Li2O2 in P-62m / r2SCAN, harmonic / lowest optical phonon at Γ (negative if imaginary) by r2SCAN 107 cm⁻¹ / highest phonon at Γ without the LO shift by r2SCAN 895 cm⁻¹ / lowest phonon among the waves that double the cell (negative if imaginary) by r2SCAN 87 cm⁻¹ / most imaginary phonon (negative, or 0 if there is none) by r2SCAN 0 cm⁻¹ / top of the phonon spectrum by r2SCAN 895 cm⁻¹ / mean phonon frequency by r2SCAN 400 cm⁻¹; vs lab value: Li2O2 (P63/mmc): highest zone-centre phonon = 790 cm⁻¹ (powder, Raman)
Ba2SrI6 in I4/mmm / r2SCAN+rVV10, harmonic / lowest optical phonon at Γ (negative if imaginary) by r2SCAN 25 cm⁻¹ / highest phonon at Γ without the LO shift by r2SCAN 118 cm⁻¹ / lowest phonon among the waves that double the cell (negative if imaginary) by r2SCAN 6 cm⁻¹ / most imaginary phonon (negative, or 0 if there is none) by r2SCAN 0 cm⁻¹ / top of the phonon spectrum by r2SCAN 127 cm⁻¹ / mean phonon frequency by r2SCAN 69 cm⁻¹
orthorhombic La₂IO₆Cl in P2₁2₁2, element: I / r2SCAN, harmonic / lowest optical phonon at Γ (negative if imaginary) by r2SCAN 20 cm⁻¹ / highest phonon at Γ without the LO shift by r2SCAN 732 cm⁻¹ / lowest phonon among the waves that double the cell (negative if imaginary) by r2SCAN 17 cm⁻¹ / most imaginary phonon (negative, or 0 if there is none) by r2SCAN 0 cm⁻¹ / top of the phonon spectrum by r2SCAN 760 cm⁻¹ / mean phonon frequency by r2SCAN 322 cm⁻¹
K2TaSbO6 in Imma, element: Sb / r2SCAN, harmonic / lowest optical phonon at Γ (negative if imaginary) by r2SCAN 53 cm⁻¹ / highest phonon at Γ without the LO shift by r2SCAN 870 cm⁻¹ / lowest phonon among the waves that double the cell (negative if imaginary) by r2SCAN 51 cm⁻¹ / most imaginary phonon (negative, or 0 if there is none) by r2SCAN 0 cm⁻¹ / top of the phonon spectrum by r2SCAN 878 cm⁻¹ / mean phonon frequency by r2SCAN 338 cm⁻¹